Calculated properties

In6AlSb6As in R3m, under 2 GPa
functional: DFT-r2SCAN
lattice constant a: 4.495 Å
lattice constant c: 77.11 Å
density: 5.618 g/cm³
mean distance to the nearest neighbour: 2.724 Å
mean distance from the In site to its 4 nearest neighbours: 2.764 Å

9R-BaGeO3
functional: DFT-PBEsol
volume: 12.9 Å³/atom

COTe in R3m, under 1 GPa
functional: HSE06+D3
calculated band gap: 3.55 eV

TiRu4Ge3 in I4/mmm
functional: HISS
calculated band gap: 0.00 eV

Mn4FePtCo4 in P4mm
functional: MACE-MPA-0 (machine-learned potential)
volume: 12.2 Å³/atom

Ba2LaNbO6 in C2/m
functional: PET-OMat-S (machine-learned potential)
volume: 16.7 Å³/atom
experimental value: volume = 16.10 Å³/atom (diffraction)

Sc2Ga3 in Immm, +1.5% biaxial strain in the (100) plane
functional: DFT-PBEsol
volume: 18.6 Å³/atom

RuAgCo in Pmm2
functional: r2SCAN-L
density of states within about 0.2 eV of the Fermi level: 1.006 states/eV per atom
spin polarisation near the Fermi level: -44.58 %
largest spin moment on one atom: 1.927 μB